Simulation summary

According to DFT-PBEsol, rock-salt AgBr (at 2 GPa) has a Hill-averaged Poisson ratio of 0.415, an aggregate compressional wave velocity V_P of 3.319 km s⁻¹, a polycrystalline transverse sound velocity of 1.264 km s⁻¹ and a Debye temperature (elastic) of 152.2 K. As measured, AgBr (Fm-3m) at ambient pressure has a Poisson's ratio of 0.401 (isotropic-solid value), a longitudinal speed of sound of 3.06 km/s (low temperature, LA phonon velocity near zone centre) and a Debye temperature of 150 K.

According to DFT-PBEsol, rock-salt SrO [Fm-3m] has a Hill-averaged Poisson ratio of 0.237, an aggregate compressional wave velocity V_P of 5.845 km s⁻¹, a polycrystalline transverse sound velocity of 3.432 km s⁻¹ and a Debye temperature (elastic) of 441.3 K. As measured, it has a Poisson's ratio of 0.212 (rock salt, single crystal, 300 K, Hill average from single-crystal constants, ultrasonic pulse), a longitudinal speed of sound of 5.77 km/s (rock salt, polycrystal), a transverse speed of sound of 3.43 km/s (rock salt, single crystal, 300 K, Hill average from single-crystal constants, ultrasonic pulse) and a Debye temperature of 437.8 K (rock salt, 298 K, from elastic constants, Hill average of single-crystal elastic constants, ultrasonic pulse).

According to DFT-PBE, antifluorite K2O has a Hill-averaged Poisson ratio of 0.303, an aggregate compressional wave velocity V_P of 4.400 km s⁻¹, a polycrystalline transverse sound velocity of 2.338 km s⁻¹ and a Debye temperature (elastic) of 275.9 K.

At the DFT (r2SCAN) level, NbMoN2 [Imm2] shows a Hill-averaged Poisson ratio of 0.248, an aggregate compressional wave velocity V_P of 8.565 km s⁻¹, a polycrystalline transverse sound velocity of 4.960 km s⁻¹ and a Debye temperature (elastic) of 749.6 K.

According to PET-OMAD-S (machine-learned potential), BN [F-43m] has a Hill-averaged Poisson ratio of 0.146, an aggregate compressional wave velocity V_P of 15.20 km s⁻¹, a polycrystalline transverse sound velocity of 9.784 km s⁻¹ and a Debye temperature (elastic) of 1774 K. When it is measured, the Poisson's ratio is 0.12 (cubic, polycrystal, 298 K), the longitudinal speed of sound is 16000 m/s (zinc blende, orientational average, inelastic X-ray scattering), the transverse speed of sound is 10780 m/s (zinc blende, average calculated from measured elastic moduli) and the Debye temperature is 1700 K (zincblende).

At the DFT-PBEsol level, half-Heusler TiNiSn [F-43m] shows a Hill-averaged Poisson ratio of 0.273, an aggregate compressional wave velocity V_P of 5.657 km s⁻¹, a polycrystalline transverse sound velocity of 3.160 km s⁻¹ and a Debye temperature (elastic) of 408.6 K. When TiNiSn (F-43m) is measured, the Poisson's ratio is 0.271 (half-Heusler, polycrystal, hot-pressed) and the Debye temperature is 417 K (calorimetric, low-temperature specific heat).

At the DFT-PBEsol level, rock-salt KBr shows a Hill-averaged Poisson ratio of 0.276, an aggregate compressional wave velocity V_P of 3.066 km s⁻¹, a polycrystalline transverse sound velocity of 1.706 km s⁻¹ and a Debye temperature (elastic) of 172.5 K. Measurements on it find a Poisson's ratio of 0.283 (NaCl structure, polycrystal, 298 K, Voigt-Reuss-Hill average of single-crystal constants, from single-crystal elastic constants), a longitudinal speed of sound of 3.08 km/s (at 298 K), a transverse speed of sound of 1.685 km/s (NaCl structure, polycrystal, derived from elastic constants and density, VRH average) and a Debye temperature of 177 K (rock salt).

At the PET-OMAD-S (machine-learned potential) level, ScPt [R-3m] shows a Hill-averaged Poisson ratio of 0.365, an aggregate compressional wave velocity V_P of 4.078 km s⁻¹, a polycrystalline transverse sound velocity of 1.882 km s⁻¹ and a Debye temperature (elastic) of 244.0 K. When ScPt (CsCl type, Pm-3m) is measured, the Debye temperature is 227 K (calorimetric, extrapolated to 0 K).

At the DFT-PBE level, HgGa2 [Fm-3m] shows a Hill-averaged Poisson ratio of 0.471, an aggregate compressional wave velocity V_P of 2.296 km s⁻¹, a polycrystalline transverse sound velocity of 0.541 km s⁻¹ and a Debye temperature (elastic) of 64.27 K.

At the DFT-PBEsol level, InP (uniaxial [110] strain of -1.2%) shows a Hill-averaged Poisson ratio of 0.297, an aggregate compressional wave velocity V_P of 4.821 km s⁻¹, a polycrystalline transverse sound velocity of 2.591 km s⁻¹ and a Debye temperature (elastic) of 293.8 K. In experiments on InP (zincblende, F-43m), the Poisson's ratio is 0.369 (300 K, stress and strain within {111} plane; derived from measured elastic constants, ultrasonic wave velocity). In experiments on unstrained InP (F-43m), the longitudinal speed of sound is 4.99 km/s and the Debye temperature is 425 K (quoted as acoustic-phonon Debye temperature, approximate). In experiments on unstrained InP (zincblende, F-43m), the transverse speed of sound is 3.103 km/s (300 K, one of two shear modes).

At the DFT-PBE level, rock-salt BaO shows a Hill-averaged Poisson ratio of 0.290, an aggregate compressional wave velocity V_P of 4.455 km s⁻¹, a polycrystalline transverse sound velocity of 2.422 km s⁻¹ and a Debye temperature (elastic) of 288.8 K. As measured, it has a Poisson's ratio of 0.256 (rock salt, single crystal, 298 K, Hill average from single-crystal constants, ultrasonic pulse), a longitudinal speed of sound of 4.489 km/s (rock salt, 280 K, adiabatic, Hill average of single-crystal constants, ultrasonic pulse), a transverse speed of sound of 2.473 km/s (rock salt, 280 K, adiabatic, Hill average of single-crystal constants, ultrasonic pulse) and a Debye temperature of 290.9 K (rock salt, 298 K, from elastic constants, Hill average of single-crystal elastic constants, ultrasonic pulse).

According to DFT-PBEsol, zinc-blende AlP [F-43m] has a Hill-averaged Poisson ratio of 0.275, an aggregate compressional wave velocity V_P of 7.936 km s⁻¹, a polycrystalline transverse sound velocity of 4.421 km s⁻¹ and a Debye temperature (elastic) of 536.1 K. In experiments on it, the Debye temperature is 687 K (300 K).

At the DFT-PBEsol level, spinel CdAl2O4 shows a Hill-averaged Poisson ratio of 0.336, an aggregate compressional wave velocity V_P of 7.333 km s⁻¹, a polycrystalline transverse sound velocity of 3.642 km s⁻¹ and a Debye temperature (elastic) of 554.6 K.

According to DFT-PBEsol, YB6 [Pm-3m] has a Hill-averaged Poisson ratio of 0.304, an aggregate compressional wave velocity V_P of 8.689 km s⁻¹, a polycrystalline transverse sound velocity of 4.612 km s⁻¹ and a Debye temperature (elastic) of 719.9 K. Measurements on it find a Debye temperature of 922 K.

According to DFT-PBEsol, rock-salt NaI has a Hill-averaged Poisson ratio of 0.273, an aggregate compressional wave velocity V_P of 2.783 km s⁻¹, a polycrystalline transverse sound velocity of 1.555 km s⁻¹ and a Debye temperature (elastic) of 160.9 K. Experimentally, it has a Poisson's ratio of 0.27 (polycrystal, 298 K), a longitudinal speed of sound of 2.72 km/s (298 K), a transverse speed of sound of 1.518 km/s (NaCl structure, polycrystal, derived from elastic constants and density, VRH average) and a Debye temperature of 164 K (rocksalt, calorimetric, low-temperature limit).

According to r2SCAN+rVV10, KTaO3 [Pm-3m] has a Hill-averaged Poisson ratio of 0.237, an aggregate compressional wave velocity V_P of 7.518 km s⁻¹, a polycrystalline transverse sound velocity of 4.412 km s⁻¹ and a Debye temperature (elastic) of 624.4 K. In the lab, KTaO3 (Pm-3m) shows a Poisson's ratio of 0.27 and a Debye temperature of 594 K (cubic perovskite, from elastic constants, low-temperature limit).